crystal; space group; system; method; volume [Å^3/atom]; expt.
MnCo3Al2Ga2; P4mm, #99; SL with (m, n) = (2, 2); DFT-LDA; 11; -
Ti2HfTaC2N2; Cm; 1 + 1 superlattice; GGA-PBEsol; 10; -
Ba2Zn4Si3Ge; Amm2, #38; -; r²SCAN; 21; -
Hf2IrPdSi2; Pmc21, #26; SL with (m, n) = (1, 1); HISS; 16; -
BGe2As; I-42d, #122; -; HSE; 18; -
Sc2SbS; R-3m, #166; -; HSE12s; 21; -
Fe4Co2SiGe; Pmn21; 2 + 2 superlattice; PET-OMat-S (machine-learned potential); 11; -
WC-type molybdenum mononitride; -; -; r²SCAN; 10; MoN (P63mc): volume 10.01 Å³/atom (diffraction)
Pu2Ir3Rh3B4; P6/mmm, #191; SL with (m, n) = (1, 1); PET-OMat-S (machine-learned potential); 13; -
YZnAsO; P4/nmm, #129; -; GGA-PBEsol; 17; -
Sc4Te2SeS; R3m; 2 + 2 superlattice; PET-OMAD-S (machine-learned potential); 21; -
TiO2-II; Pbcn; -; LAK; 10; TiO2 (P42/mnm): volume 10.39 Å³/atom (300 K, diffraction)
IrSnS; P21/c, #14; -; HSE; 19; -
PbSn2S2Te; Cmc21, #36; -; GGA-PBEsol; 29; -
Ni2BC; C2/m, #12; SL with (m, n) = (2, 2); MS-B86bl; 8; -
La2C2N4BrCl; Pm, #6; SL with (m, n) = (1, 1); SevenNet-0 (machine-learned potential); 17; -